According to HSE06+D3(BJ), rhombohedral As2SSe2 (R-3m) (ε_biax = +3% in the (0001) plane) has a volume of 21.3 Å^3/atom.
At the OFR2 level, Nb3Au (Pm-3n) shows a volume of 17.4 Å^3/atom. As measured, it has a volume of 17.66 Å³/atom (diffraction).
According to HSE06+D3(BJ), triclinic PTeS2 (P1) has a volume of 26.6 Å^3/atom.
At the LDA level, ZnTe (ε_biax = -0.5% in the (001) plane) shows a volume of 26.6 Å^3/atom. Experiment gives unstrained ZnTe (F-43m) a volume of 28.22 Å³/atom (diffraction).